TiNiSi (F-43m), +0.8% uniaxial strain along [111] by GGA-PBE (remark: without LO-TO splitting) => highest phonon wavenumber at q = 0 (without LO–TO splitting) 328 cm^-1
antifluorite Mg2Sn (Fm-3m), at 2 GPa by MACE-MPA-0 (machine-learned potential) (remark: without LO-TO splitting) => highest phonon wavenumber at q = 0 (without LO–TO splitting) 214 cm^-1; vs experiment: Mg2Sn (antifluorite, Fm-3m) at ambient pressure: highest zone-centre phonon = 221 cm⁻¹ (ceramic, 300 K, Raman spectroscopy)
In2CO (R-3m) by SevenNet-l3i5 (machine-learned potential) (remark: without LO-TO splitting) => highest phonon wavenumber at q = 0 (without LO–TO splitting) 385 cm^-1
B2 FeTi by GGA-PBEsol (remark: without LO-TO splitting) => highest phonon wavenumber at q = 0 (without LO–TO splitting) 252 cm^-1